DFT results

Task: estimate the HSE06+D3(BJ) result for NbWMoS6 (space group P3m1, No. 156).
Answer: volume 16.9 Å³/atom

Q: What does DFT (PBEsol) give for V3Ru2 (space group P4/mmm, No. 123)?
A: The volume is 13.0 Å³/atom.

Task: estimate the HSE06+D3(BJ) result for C30H32N2O2 (space group P-1, No. 2) (under an applied pressure of 4 GPa) (remark: doubtful: the cell isn't fully relaxed).
Answer: volume 7.2 Å³/atom
Measurements on C30H32N2O2 (P-1) at ambient pressure find a volume of 9.14 Å³/atom (293 K, diffraction).

Task: estimate the DFT (PBEsol) result for InAl2As3 (space group Imm2) (-1% uniaxial strain along [001]).
Answer: volume 24.4 Å³/atom

Task: estimate the DFT (r2SCAN) result for SnGe2STe2 (space group P-3m1, No. 164) (under an applied pressure of 2 GPa).
Answer: volume 25.0 Å³/atom

Task: estimate the DFT (r2SCAN) result for Mg4Bi2N (space group I4/mmm, No. 139).
Answer: volume 20.2 Å³/atom

Task: estimate the r²SCAN+rVV10 result for Ti4PtNiAl6 (space group Imm2, No. 44) (+0.5% (001) biaxial strain).
Answer: volume 15.0 Å³/atom

Task: estimate the DFT (r2SCAN) result for PtPd (space group Pmmn).
Answer: volume 15.1 Å³/atom

Task: estimate the PET-MAD-S 1.6 (machine-learned potential) result for MgTaAu6 (space group P4/mmm, No. 123) (+2.4% (100) biaxial strain).
Answer: volume 17.9 Å³/atom

Task: estimate the hybrid DFT (HSE06) result for RuIn2 (space group P4/mmm, No. 123).
Answer: volume 20.9 Å³/atom

Task: estimate the PBEsol+U result for ordered Sn0.25Ge0.75S0.25Se0.75 (space group Cm, No. 8).
Answer: volume 22.4 Å³/atom

Task: estimate the DFT (r2SCAN) result for Ca4TaNbO9 (space group P3c1, No. 158).
Answer: volume 13.5 Å³/atom

Task: estimate the DFT (PBEsol) result for Cd3ZnS2Te2 (space group R3m).
Answer: volume 27.7 Å³/atom

Q: What does DFT (PBEsol) give for ordered CdSe0.2Te0.8 (space group I-4m2, No. 119)?
A: The volume is 32.9 Å³/atom.

Q: What does r²SCAN+D3(BJ)-ATM give for Y5BSe4 (space group I4/m, No. 87)?
A: The volume is 23.0 Å³/atom.

Q: What does DFT (PBEsol) give for ordered PbHg1.5Zn0.5S3 (space group P3m1, No. 156)?
A: The volume is 27.0 Å³/atom.

Task: estimate the GFN1-xTB (tight binding) result for NbMoSe4 (space group P-3m1) (remark: doubtful: it relaxed to a cell whose proportions differ from the given one's by over 8%).
Answer: volume 18.8 Å³/atom

Task: estimate the DFT (PBEsol) result for NaAgBaMnV2O8 (space group P3m1, No. 156).
Answer: volume 13.5 Å³/atom

Task: estimate the DFT (PBEsol) result for WTi3O8 (space group Immm) (+1.2% biaxial strain in the (001) plane) (remark: doubtful).
Answer: volume 10.8 Å³/atom

Task: estimate the DFT-LDA result for Nb4Au3 (space group P6/mmm).
Answer: volume 17.1 Å³/atom

Q: What does MACE-MPA-0 (machine-learned potential) give for In2O3 (space group Pbcn, No. 60)?
A: The volume is 12.8 Å³/atom.
Experiment gives In2O3 (R-3c) a volume of 12.61 Å³/atom (diffraction).

Task: estimate the PET-OMat-S (machine-learned potential) result for Y3PdZn2 (space group P4/mmm, No. 123) (uniaxial strain ε = -1.2% along [001]).
Answer: volume 22.3 Å³/atom

Q: What does DFT (PBEsol) give for YScSe2O6F2 (space group Pm, No. 6) (+1.6% (010) biaxial strain)?
A: The volume is 15.7 Å³/atom.

Task: estimate the DFT (PBEsol) result for ZrTiMoPd (space group P4mm, No. 99).
Answer: volume 16.6 Å³/atom